Simulation summary

Hf3ZrO8 (Pmm2) | HSE06@PBE | calculated widest gap near the Fermi level: 6.425 eV | calculated gap between filled and empty levels: 6.425 eV
CrVO4-type AlO4P, neutral O monovacancy (V(O)) (3-fold site), periodic cell with 48 atoms | LDA | calculated widest gap near the Fermi level: 4.140 eV | calculated gap between filled and empty levels: 4.140 eV [experiment: undoped AlO4P (phase not stated): optical gap = 8.1 eV]
1T-HfS2 (P-3m1, no. 164), Te-for-Hf substitution (Te(Hf)), substitution level 1/9 | revPBE0 | calculated widest gap near the Fermi level: 2.831 eV | calculated gap between filled and empty levels: 2.831 eV [experiment: HfS2 (P-3m1): band gap = 1.96 eV (n-type)]
Be2PN3 (Cmc21), Sb substituting for P, 1 in 6 | HSE03 | calculated widest gap near the Fermi level: 5.324 eV | calculated gap between filled and empty levels: 5.324 eV
AuI4NaO12 (P1, no. 1), Ge-for-I substitution (Ge(I)) (site 2 of 4), substitution level 1/8 | DD-RSH-CAM | calculated widest gap near the Fermi level: 3.475 eV | calculated gap between filled and empty levels: 3.475 eV | net spin moment of the cell: 1 μB | largest spin moment on one atom: 0.367 μB [experiment: undoped AuI4NaO12 (P1): band gap = 2.6 eV]
P4RuSi4 (P1, no. 1) | DSH+SOC | calculated widest gap near the Fermi level: 2.113 eV | calculated gap between filled and empty levels: 2.113 eV [experiment: band gap = 1.9 eV (powder, diffuse reflectance)]
ordered MoS1.25Se0.75 (P3m1, no. 156), neutral Se antisite on the S site (Se(S)) (site 1 of 5), periodic cell with 36 atoms | r²SCANh | calculated widest gap near the Fermi level: 0.657 eV | calculated gap between filled and empty levels: 0.657 eV
skippenite (Bi2Se2Te), Sc-for-Bi substitution (Sc(Bi)), substitution level 1/14 | PBEsol | calculated widest gap near the Fermi level: 0.832 eV | calculated gap between filled and empty levels: 0.832 eV [experiment: undoped Bi2Se2Te (alloy, R-3m): band gap = 0.25 eV (ARPES at 10-80 K)]
AgScTe2 (R3m, no. 160), neutral Te monovacancy (V(Te)) (4-fold site), periodic cell with 28 atoms | PBE0 | calculated widest gap near the Fermi level: 1.947 eV | calculated gap between filled and empty levels: 1.947 eV
AlLu2NbO7 (Cm, no. 8), neutral O monovacancy (V(O)) (site 4 of 5), periodic cell with 33 atoms | HSE06 | calculated widest gap near the Fermi level: 2.814 eV | calculated gap between filled and empty levels: 2.814 eV
Ga2Te5 (I4/m), Na substituting for Te (4-fold site), 1 in 20 | HSE06 | calculated widest gap near the Fermi level: 1.581 eV | calculated gap between filled and empty levels: 0.000 eV [experiment: Ga2Te5 (I4/m): smallest direct gap = 1.36 eV (film, optical absorption corrected for scattering)]
GaGeO3 (P-31m), Sn substituting for Ga, 25% Sn | HSE06 | calculated widest gap near the Fermi level: 2.587 eV | calculated gap between filled and empty levels: 0.000 eV
CdHgSeTe (P-4m2), S substituting for Te (next to 4 Hg), 1 in 8 | r²SCAN0 | calculated widest gap near the Fermi level: 1.355 eV | calculated gap between filled and empty levels: 1.355 eV
F6GeTe2Zn3 (C2, no. 5) | r²SCAN+D3(BJ) | calculated widest gap near the Fermi level: 2.501 eV | calculated gap between filled and empty levels: 2.501 eV
Ba4CoTaO8 (Cmmm), Cs substituting for Ba (site 2 of 2), 1 in 12 | AK13 | calculated widest gap near the Fermi level: 0.712 eV | calculated gap between filled and empty levels: 0.000 eV
sinoite (N2OSi2) | GW (G₀W₀@r²SCAN) | calculated widest gap near the Fermi level: 7.366 eV | calculated gap between filled and empty levels: 7.366 eV
Cl3Rb (P-1, no. 2), Br-for-Cl substitution (Br(Cl)) (site 2 of 3), substitution level 1/18 | HSE06 | calculated widest gap near the Fermi level: 3.869 eV | calculated gap between filled and empty levels: 3.869 eV
bridgmanite (MgO3Si) (Pnma, no. 62), Sn-for-Si substitution (Sn(Si)), 25% Sn substitution | LDA | calculated widest gap near the Fermi level: 4.267 eV | calculated gap between filled and empty levels: 4.267 eV [experiment: undoped MgO3Si (enstatite, Pbca): band gap = 8.8 eV (300 K, normal-incidence specular reflectance)]
ordered Ga0.4Al0.6As (Cm, no. 8) | HSE06 | calculated widest gap near the Fermi level: 2.071 eV | calculated gap between filled and empty levels: 2.071 eV
Cu2Ga2S3Te (C2, no. 5) | HSE06 | calculated widest gap near the Fermi level: 1.821 eV | calculated gap between filled and empty levels: 1.821 eV
thortveitite-type Ge2In2O7, Si-for-Ge substitution (Si(Ge)), 10% Si substitution | HSE06 | calculated widest gap near the Fermi level: 3.967 eV | calculated gap between filled and empty levels: 3.967 eV [experiment: undoped Ge2In2O7 (C2/m): band gap = 4.43 eV]
Mg3O4V (Cmmm, no. 65), Li-for-Mg substitution (Li(Mg)) (site 1 of 2), substitution level 1/12 | r²SCAN+D3(BJ) | calculated widest gap near the Fermi level: 2.140 eV | calculated gap between filled and empty levels: 0.000 eV
Br6CrCs2K (Fm-3m, no. 225) | DD-RSH-CAM | calculated widest gap near the Fermi level: 4.911 eV | calculated gap between filled and empty levels: 4.911 eV | largest spin moment on one atom: 3.029 μB
K2LiGaF6 (Fm-3m), Sr substituting for K, 1 in 6 | HSE06 | calculated widest gap near the Fermi level: 5.631 eV | calculated gap between filled and empty levels: 1.185 eV | net spin moment of the cell: 1 μB | largest spin moment on one atom: 0.329 μB
B2S4Sr (P2/m, no. 10), Se-for-S substitution (Se(S)) (site 1 of 2), substitution level 1/16 | SCAN+rVV10 | calculated widest gap near the Fermi level: 2.632 eV | calculated gap between filled and empty levels: 2.632 eV
AlAsIn4P4 (I-4m2, no. 119) | r²SCAN+rVV10 | calculated widest gap near the Fermi level: 1.207 eV | calculated gap between filled and empty levels: 1.207 eV
Br2CaClNa (Cmcm, no. 63), Se-for-Br substitution (Se(Br)), substitution level 1/12 | SCAN0 (remark: doubtful) | calculated widest gap near the Fermi level: 3.406 eV
As2GeMg (I-42d, no. 122), W-for-Mg substitution (W(Mg)), substitution level 1/10 | HSE06 | calculated widest gap near the Fermi level: 0.827 eV | calculated gap between filled and empty levels: 0.827 eV
ilmenite LiNbO3 | optB88-vdW | calculated widest gap near the Fermi level: 3.786 eV | calculated gap between filled and empty levels: 3.786 eV [experiment: LiNbO3 (R3c): optical gap = 3.91 eV (UV absorption edge at an absorption coefficient of 20 cm-1)]
AlF6MnTl (P312, no. 149) | r²SCAN+rVV10 | calculated widest gap near the Fermi level: 3.662 eV | calculated gap between filled and empty levels: 3.662 eV
Ga2Al4AsSb5 (P3m1) | HSE06 | calculated widest gap near the Fermi level: 0.897 eV | calculated gap between filled and empty levels: 0.897 eV
AgCl6Na2Tl (R3, no. 146) | HSE06 | calculated widest gap near the Fermi level: 2.523 eV | calculated gap between filled and empty levels: 2.347 eV